Calculated properties

With HSE06 hybrid DFT, we obtain for AlB2-type HfB2 [P6/mmm] a V/N of 9.9 Å³/atom. When HfB2 (P6/mmm) is measured, the volume is 9.90 Å³/atom (diffraction).
With r2SCAN+D3(BJ)-ATM, we obtain for chalcostibite CuSbS2 [Pnma, #62] a V/N of 20.6 Å³/atom. Measurements on it find a volume of 20.70 Å³/atom (diffraction).
Calculations on MgAgZn2 [I4/mmm] with BEEF-vdW yield a lowest optical phonon frequency at Γ (imaginary shown as negative) of 96.53 1/cm.
Calculations on vacancy-ordered double perovskite Cs2GeCl6 with evGW@r2SCAN yield a calculated E_gap of 6.17 eV.
Calculations on BaPdO3 [C2/m, #12] with GGA-PBEsol (remark: without LO-TO splitting) yield a maximum zone-center phonon frequency (no LO-TO splitting) of 589 1/cm.
With HSE06 hybrid DFT, we obtain for GaAlBiSb [Cc, #9] ([001], [010] shear strain component = +3%) a calculated E_gap of 0.33 eV.
With DFT-LDA, we obtain for BaPdNiAl [R3m, #160] a V/N of 21.3 Å³/atom.
Calculations on Mn5Ge [Cmmm] with PET-OMat-S (machine-learned potential) yield a lowest optical phonon frequency at Γ (imaginary shown as negative) of 164.8 1/cm.
Calculations on Lu3YO6 [P3m1] with GGA-PBEsol (remark: without LO-TO splitting) yield a maximum zone-center phonon frequency (no LO-TO splitting) of 546 1/cm.
Calculations on Ca4Co [Pm-3m, #221] with PET-OMat-S (machine-learned potential) yield a lowest optical phonon frequency at Γ (imaginary shown as negative) of 68.88 1/cm.
Calculations on TaTiSi [I4/mmm, #139] with PET-MAD-S 1.6 (machine-learned potential) yield a G_VRH of 80.21 GPa, a Young's modulus (Voigt–Reuss–Hill average) of 204.8 GPa, a C11 of 220.3 GPa, a C12 of 130.1 GPa, a C13 of 93.30 GPa and a C33 of 307.5 GPa.
Calculations on WMoRhPt [Pmmm, #47] with MACE-MPA-0 (machine-learned potential) yield a G_VRH of 159.4 GPa, a Young's modulus (Voigt–Reuss–Hill average) of 405.5 GPa, a Poisson's ratio (Voigt–Reuss–Hill average) of 0.272, a longitudinal wave speed cL in a polycrystal of 5.675 km s⁻¹, a polycrystalline transverse sound velocity of 3.177 km s⁻¹ and a Debye temperature derived from elastic moduli of 425.1 K.
Calculations on HfZr2Co3Zn3In3 [Imm2] with r2SCAN+rVV10 yield a V/N of 15.9 Å³/atom.
Calculations on Sr2Li2CoO2S2 [I4/mmm] (+0.75% uniaxial strain along [001]) with GGA-PBEsol (remark: without LO-TO splitting) yield a maximum zone-center phonon frequency (no LO-TO splitting) of 573 1/cm.
Calculations on ZrTi2Pd3Zn6 [Imm2, #44] with HSE06 hybrid DFT yield a calculated E_gap of 0.00 eV.
With optB88-vdW, we obtain for Ta8MnMo [P-1, #2] a calculated E_gap of 0.00 eV.
With DFT-LDA, we obtain for FeIr2Al3 [P4/mmm, #123] a magnetization M of 0.00 μB/atom.
With r2SCAN meta-GGA, we obtain for Ag3VTe4 [P-43m, #215] (+2% biaxial strain parallel to (110), zero out-of-plane strain) a lowest optical phonon frequency at Γ (imaginary shown as negative) of 35.42 1/cm.
Calculations on Hf2Ge [I4/mcm, #140] (uniaxial strain ∥ [100]: +1.5%) with GGA-PBEsol yield a resistivity ρ at 300 K of 23.2 uOhm cm. Measurements on unstrained Hf2Ge (I4/mcm) find a resistivity of 40 μΩ cm (polycrystal, 293 K, four-probe).
Calculations on CdGeN2 [I-42d, #122] (biaxially strained by -0.8% in the (001) plane) with DD-r2SCANH yield a calculated E_gap of 2.19 eV.
Calculations on ScWO4 [Cmmm, #65] (same cell size and shape as DyWO4) with PET-OMat-S (machine-learned potential) yield a lowest optical phonon frequency at Γ (imaginary shown as negative) of 122.4 1/cm.
With r2SCAN meta-GGA, we obtain for Ti2Mo2Rh [I4/mmm, #139] a V/N of 15.3 Å³/atom.
Calculations on Ni2In3 [P-3m1] (+2% biaxial strain in the (11-20) plane) with HSE06 hybrid DFT yield a density of electronic states g(E) within roughly 0.2 eV on either side of the Fermi level of 0.277 states/eV per atom and an average in-plane stress (tensile positive) of 3.222 GPa.
With DD-r2SCANH, we obtain for orthorhombic PbCl2 (at 2 GPa) a calculated smallest direct gap of 5.632 eV. When PbCl2 (orthorhombic, Pnma) at ambient pressure is measured, the band gap is 4.88 eV (298 K).
Calculations on LaAlO3 [P2_1/m, #11] with HSE06+BSE yield a refractive index at 589 nm including excitonic effects of 1.933. As measured, LaAlO3 (R-3c) has a refractive index of 2 (single crystal, at 611 nm).
With r2SCAN meta-GGA, we obtain for γ-CuBr [F-43m, #216] a V/N of 22.6 Å³/atom. As measured, CuBr (F-43m) has a volume of 23.09 Å³/atom (diffraction).
Calculations on Sc3Ru2Ni [P4/mmm, #123] with mBEEF yield a V/N of 16.2 Å³/atom.
With r2SCAN+D3(BJ), we obtain for sinoite (Si2N2O) (remark: doubtful: it includes the strain energy of another functional's geometry) an E_form of -1.87 eV atom⁻¹. Experiment gives it a formation enthalpy of -925 kJ/mol (sinoite, 298.15 K).
Calculations on ordered Hf0.5Zr0.5Si [Amm2, #38] with GGA-PBEsol yield a K0 of 156 GPa.
With GGA-PBEsol, we obtain for Mg4BiAsN6 [Cm, #8] (same cell size and shape as Mg4BiSbN6) a calculated smallest direct gap of 1.065 eV.
With GGA-PBEsol, we obtain for Ni3O8 [R-3, #148] (remark: not the ground state) a K0 of 154 GPa.
Calculations on ZnHg2SeTe2 [P3m1] with r2SCAN meta-GGA yield an E_form of -0.32 eV atom⁻¹.